Simulation summary

[r2SCAN0] NbMn2 (P63/mmc) (remark: in its own antiferromagnetic order): net magnetization = 0.00 Bohr magnetons per atom
[DFT-r2SCAN] rock-salt SrO (Fm-3m): total (electronic + ionic) dielectric constant = 17.0 [lab value: static permittivity 13.3 (273 K, dielectric measurement at 2 MHz)]
[G0W0 from r2SCAN, plus r2SCAN's shift by spin-orbit coupling] CaZn2N2 (P-3m1), on the r2SCAN structure: calculated electronic band gap = 1.92 eV [lab value: band gap 1.8 eV (trigonal P-3m1, powder, 300 K, diffuse reflectance)]
[AM05] rock-salt AgBr (Fm-3m): formation energy = -0.23 eV/atom [lab value: formation enthalpy -100.37 kJ/mol, or -0.52013 eV/atom (298 K)]
[G0W0 from r2SCAN+U] VOCl (Pmmn), on the r2SCAN+U+rVV10 structure: calculated electronic band gap = 2.54 eV [lab value: band gap 2.0 eV (bulk)]
[rVV10] CaGeO3 perovskite (Pnma): bulk modulus = 161 GPa [lab value: bulk modulus 194 GPa (GdFeO3-type perovskite, isothermal, from high-pressure compression)]
[BEEF-vdW] orthorhombic Ag8GeS6 (remark: it relaxed far from the starting structure): calculated lowest direct bandgap = 0.68 eV [lab value: band gap 1.39 eV (single crystal, photocurrent quantum yield spectra)]
[optB88-vdW] CrB-type PrNi: a = 3.849 angstrom, b = 10.611 angstrom, unit-cell edge length c = 4.349 angstrom [lab value: a = 3.831, b = 10.543, c = 4.369 Å (diffraction, on the paper's own axes)]
[optB88-vdW] hemimorphite (Zn4Si2O7(OH)2·H2O): a = 8.472 angstrom, b = 10.793 angstrom, unit-cell edge length c = 5.128 angstrom [lab value: a = 8.388, b = 10.718, c = 5.131 Å (diffraction, on the paper's own axes)]
[HSE06+D3] L12 PdCu3 (Pm-3m): a = 3.633 angstrom [lab value: a = 3.7 Å (L1_2 (AuCu3 type), composition approximate)]
[AM05] InSb: bulk modulus = 40 GPa [lab value: bulk modulus 48.3 GPa (zincblende)]
[revTPSS] M'-YTaO4 (P2/c): a = 5.130 angstrom, b = 5.455 angstrom, unit-cell edge length c = 5.318 angstrom, angle between the a and c axes = 96.70 degrees [lab value: a = 5.109, c = 5.296 Å (powder, synchrotron X-ray diffraction, on the paper's own axes)]
[HSEsol] Li2EuGeS4 (I-42m): spin contribution to the Eu magnetic moment = 6.91 Bohr magnetons
[PBE+D3] half-Heusler MnPtSn (F-43m): formation energy = -0.26 eV/atom
[AM05] rock-salt InTe (remark: the same as its TO mode, since it is a metal in this method): ωLO(Γ) = 86.9 cm⁻¹
[DFT (LDA)] α-TeO2 (P41212): volume = 13.8 Å³/atom [lab value: volume 14.70 Å³/atom (diffraction)]